In3GaO6 (R3)
functional: DFT-PBE
lattice constant a: 5.449 Å
lattice constant c: 14.43 Å
density: 6.849 g/cm³
mean distance to the nearest neighbour: 2.074 Å

TiNb (Pmm2, orthorhombic)
functional: DFT-PBEsol
lattice constant a: 2.712 Å
lattice constant b: 4.660 Å
lattice constant c: 8.138 Å
density: 6.819 g/cm³
mean distance to the nearest neighbour: 2.697 Å

zinc metavanadate (ZnV2O6) (C2, monoclinic), (001) in-plane biaxial strain of +2.4%
functional: DFT-PBE
remark: doubtful: this method may have relaxed the cell to another structure than the given one
lattice constant a: 10.48 Å
lattice constant b: 3.744 Å
lattice constant c: 6.770 Å
density: 3.291 g/cm³
mean distance to the nearest neighbour: 1.758 Å
shortest distance from Zn to its first shell of neighbours: 1.957 Å

WNiSi (Amm2, orthorhombic)
functional: DFT-PBE
lattice constant a: 7.670 Å
lattice constant b: 4.846 Å
lattice constant c: 8.096 Å
density: 11.95 g/cm³
mean distance to the nearest neighbour: 2.431 Å

Lu2Zn17 (R-3m, rhombohedral), (0001) in-plane biaxial strain of +1.6%
functional: DFT-PBEsol
lattice constant a: 8.890 Å
lattice constant c: 12.72 Å
density: 8.362 g/cm³
mean distance to the nearest neighbour: 2.574 Å
shortest distance from Zn to its first shell of neighbours: 2.515 Å
longest distance from Zn to its first shell of neighbours: 3.132 Å
expt.: unstrained Lu2Zn17 (R-3m): a = 8.922, c = 13.102 Å (diffraction structure determination)

CuFeV2O7 (C2, monoclinic)
functional: DFT-PBEsol
lattice constant a: 6.355 Å
lattice constant b: 8.325 Å
lattice constant c: 5.020 Å
density: 4.302 g/cm³
mean distance to the nearest neighbour: 1.767 Å
β of the conventional cell: 104.4 °

TaNb3CN3 (Pmm2)
functional: DFT-PBEsol
lattice constant a: 2.853 Å
lattice constant b: 2.959 Å
lattice constant c: 10.22 Å
density: 9.886 g/cm³
mean distance to the nearest neighbour: 2.210 Å
shortest distance from N to its first shell of neighbours: 2.198 Å

alpha-quartz silica (P3_121, trigonal), P = 20 GPa
functional: DFT-PBE
lattice constant a: 4.463 Å
lattice constant c: 5.176 Å
density: 3.352 g/cm³
mean distance to the nearest neighbour: 1.606 Å
shortest distance from O to its first shell of neighbours: 1.606 Å
longest distance from O to its first shell of neighbours: 1.619 Å
expt.: SiO2 (quartz, P3121) at ambient pressure: density 2.655 g/cm³ (given as specific gravity); SiO2 (α-quartz, P3121) at ambient pressure: a = 4.9, c = 5.397 Å (single crystal)